DFT results

Q: What does r2SCAN meta-GGA give for alpha-bismuth sesquioxide (P2_1/c)?
A: The volume is 16.6 Å³ per atom.
Experiment gives it a volume of 16.47 Å³/atom (diffraction).

Task: estimate the r2SCAN meta-GGA result for tetragonal AlRu4 (I4/m).
Answer: theoretical energy band gap 0.00 eV

Q: What does PBEsol+DMFT give for orthorhombic Pd3Rh3ScY5 (Imm2)?
A: The largest screened d-shell local moment in the paramagnetic phase is 0.045 μB, the maximum equal-time d-shell moment is 1.175 μB and the quasiparticle mass enhancement is 1.036.

Task: estimate the MACE-MPA-0 (machine-learned potential) result for Au7AgCuSn3 (Imm2) (+1.2% uniaxial strain along [010]).
Answer: volume 19.1 Å³ per atom